Crystal, Symmetry, System, Method, Remark, Result, lab value
BaYGe4N7, P63mc, -, r2SCAN meta-GGA, -, total (electronic + ionic) dielectric constant 15.4, -
Ho2ZnS4, "Pnma, No. 62", at 600 K, r2SCAN meta-GGA, -, lattice component of thermal conductivity (κ_l) 2.0 W m-1 K-1; isotope-pure lattice thermal conductivity (LTC) 2.0 W m-1 K-1; lattice thermal conductivity at a grain size of 100 nm 1.3 W m-1 K-1; lattice thermal diffusivity α_L 1.2 mm²/s; isochoric heat capacity Cv 1.72 MJ/(m³ K); heat-capacity-weighted anharmonic phonon linewidth as a percentage of frequency 4.6, -
NaCu2NbS4, "Ama2, No. 40", -, r2SCAN meta-GGA, -, cell volume per atom 23.9 Å3/atom, "volume = 23.76 Å³/atom (293 K, diffraction)"
filled skutterudite CeFe4P12, -, negative charge carriers (e⁻), r²SCAN + spin-orbit coupling, "The undoped crystal's own electrons and holes change the coefficient by 10 μV/K or more up to 10¹⁸ per cm³ at 300 K, up to 10²⁰ at 600 K and up to 10²¹ at 900 K, and the second set's often at heavier doping and lower temperature too. Those values, of which some even have their sign reversed, hang on the gap, and on giving electrons and holes the same relaxation time. r2SCAN usually makes a gap too narrow; The electrons are so heavy that they may hop rather than move in bands, which the calculation assumes", absolute Seebeck coefficient S(T = 300 K) at doping level N = 1e+18 cm⁻³ -772 μV/K; absolute Seebeck coefficient S(T = 300 K) at doping level N = 1e+19 cm⁻³ -637 μV/K; absolute Seebeck coefficient S(T = 300 K) at doping level N = 1e+20 cm⁻³ -439 μV/K; absolute Seebeck coefficient S(T = 300 K) at doping level N = 1e+21 cm⁻³ -237 μV/K, -
BiMgIrO6, P-31c, at 600 K, r2SCAN meta-GGA, -, "median group velocity of heat-carrying phonons along the direction of highest thermal conductivity 1.8 km s⁻¹; median τ_ph (heat carriers, highest-κ direction) 4.8 ps", -
ScSnF7, P21, -, r2SCAN meta-GGA, -, cell volume per atom 13.2 Å3/atom, -
CeHf3O8, P-1, -, r2SCAN meta-GGA, -, maximum polar-mode LO frequency ω_LO 743 1/cm, -
Ga2S3, "Cm, No. 8", -, r²SCAN+rVV10, -, mean Ga on-site force constant 190 N/m; mean S on-site force constant 156 N/m, -
LiCdBO3, P-1, at 300 K, r2SCAN meta-GGA, -, third-order anharmonic force in classically sampled thermal configurations as a percent of the harmonic force 16; percent of heat-carrying phonon scattering due to four-phonon processes 12; percentage of lattice thermal conductivity from wave-like tunnelling 4, -
BaCr2S4, "Pmmn, No. 59", at 600 K, r2SCAN meta-GGA, -, lattice contribution to the thermal conductivity parallel to a 3.6 W m-1 K-1; lattice thermal conductivity along [010] 1.6 W m-1 K-1; κ_lat (c axis) 3.9 W m-1 K-1, -
CuS2, Pnnm, -, r2SCAN meta-GGA, -, superconducting energy gap 0.071 meV; London penetration length 47 nm; coherence length 1300 nm; phonon-enhanced Sommerfeld coefficient 4.3 mJ/(K² mol of formula units); density of states at the Fermi level for both spins 0.42 per eV per atom; plasma frequency 5.0 eV, -
Hf3N4, "C2/m, No. 12", -, r²SCAN + spin-orbit coupling, "The undoped crystal's own electrons and holes change the coefficient by 10 μV/K or more up to 10¹⁸ per cm³ at 900 K, and the second set's often at heavier doping and lower temperature too. Those values hang on the gap, and on giving electrons and holes the same relaxation time. r2SCAN usually makes a gap too narrow. HSE06 gives these bands a gap of 1.88 eV", "Seebeck coefficient along the most conductive principal axis at 900 K without doping -413 μV/K; thermoelectric power of the undoped crystal along its second-best conducting axis at 900 K 152 μV/K; S (undoped, third-best conducting axis, 900 K) 260 μV/K", -